formula & space group & system & functional & remark & highest Γ-point phonon frequency [cm-1] & lab value \\
\hline
ZnNi5 & Cmmm, no. 65 & - & SevenNet-0 (machine-learned potential) & without LO-TO splitting & 279 & - \\
ScIr2Cd & Fm-3m & - & PET-OMat-S (machine-learned potential) & without LO-TO splitting & 216 & - \\
Mg2SnS4 & I-42m, no. 121 & - & PBEsol & without LO-TO splitting & 350 & Mg2SnS4 (Pnma): highest zone-centre phonon 400 cm⁻¹ (Raman) \\
FeCu3Ni3 & I4mm & - & r2SCAN & without LO-TO splitting & 282 & - \\
HfZn7 & Fm-3m, no. 225 & - & PET-OMAD-S (machine-learned potential) & without LO-TO splitting & 210 & - \\
AuAg2Sn3 & P63/mmc, no. 194 & - & SevenNet-0 (machine-learned potential) & without LO-TO splitting & 138 & - \\
C18H10F3NO6S4 & P-1, no. 2 & at 3 gigapascals & r2SCAN+D3(BJ) & without LO-TO splitting & 3250 & - \\
TlMnF6 & R-3, no. 148 & - & PBEsol & without LO-TO splitting & 534 & - \\
Y3RuSn3Ge2 & P-62m, no. 189 & - & PET-MAD-S 1.6 (machine-learned potential) & without LO-TO splitting & 206 & - \\
CoPt3Ni2Ta3 & Imm2, no. 44 & - & MACE-MPA-0 (machine-learned potential) & without LO-TO splitting & 181 & - \\
MgPt5Pd2 & I4/mmm, no. 139 & - & MACE-MPA-0 (machine-learned potential) & without LO-TO splitting & 270 & - \\
NiCu2Sn4 & C2/m, no. 12 & - & PET-OMat-S (machine-learned potential) & without LO-TO splitting & 219 & - \\
Cu7In & Fm-3m & - & PBEsol & without LO-TO splitting & 264 & - \\
CaCu2In2S5 & P1, no. 1 & - & PET-OMAD-S (machine-learned potential) & without LO-TO splitting & 349 & - \\
wurtzite mercury telluride & P63mc, no. 186 & in the unit cell of CdTe & PBEsol & without LO-TO splitting & 139 & HgTe (zinc blende, F-43m): highest zone-centre phonon 116 cm⁻¹ (film, 1.5 K, resonant Raman scattering) \\
Cd2ZnS2Se & P3m1, no. 156 & at 6 gigapascals & PET-MAD-S 1.6 (machine-learned potential) & without LO-TO splitting & 341 & - \\